How well do first-principles methods describe LaRh3B (Pm-3m)?

### Lattice constant a
| source | value | notes |
|---|---|---|
| GGA-PBE | 4.279 Å | calculated |
| GGA-PBEsol | 4.224 Å | calculated |
| r2SCAN meta-GGA | 4.258 Å | calculated |
| expt. | 4.252 Å | cubic perovskite, 300 K, powder XRD |
| expt. | 4.251 Å | powder |
| expt. | 4.242 Å | diffraction |

### Band gap
| source | value | notes |
|---|---|---|
| GGA-PBEsol | 0.00 eV | calculated |
| r²SCAN+rVV10 | 0.00 eV | calculated |
| WC | 0.00 eV | calculated |
| MGGAC | 0.00 eV | calculated |
| vdW-DF | 0.00 eV | calculated |
| BLYP | 0.00 eV | calculated |
| revPBE | 0.00 eV | calculated |
| DFT-LDA | 0.00 eV | calculated |
| HSE06 hybrid DFT | 0.00 eV | calculated |
| r2SCAN meta-GGA | 0.00 eV | calculated |
| GGA-PBE | 0.00 eV | calculated |
| expt. | 0 eV | a metal, no gap |

### Volume
| source | value | notes |
|---|---|---|
| WC | 15.22 Å³/atom | calculated |
| vdW-DF | 16.39 Å³/atom | calculated |
| CHGNet 0.3.0 (machine-learned potential) | 15.79 Å³/atom | calculated |
| revPBE | 16.07 Å³/atom | calculated |
| HSE06 hybrid DFT | 15.23 Å³/atom | calculated |
| r2SCAN meta-GGA | 15.44 Å³/atom | calculated |
| GGA-PBE | 15.67 Å³/atom | calculated |
| DFT-LDA | 14.73 Å³/atom | calculated |
| PET-OMAD-S (machine-learned potential) | 15.22 Å³/atom | calculated |
| r²SCAN+rVV10 | 15.28 Å³/atom | calculated |
| MACE-MPA-0 (machine-learned potential) | 15.69 Å³/atom | calculated |
| GGA-PBEsol | 15.07 Å³/atom | calculated |
| SevenNet-l3i5 (machine-learned potential) | 15.79 Å³/atom | calculated |
| BLYP | 16.56 Å³/atom | calculated |
| expt. | 15.27 Å³/atom | diffraction |
| expt. | 15.42 Å³/atom | diffraction |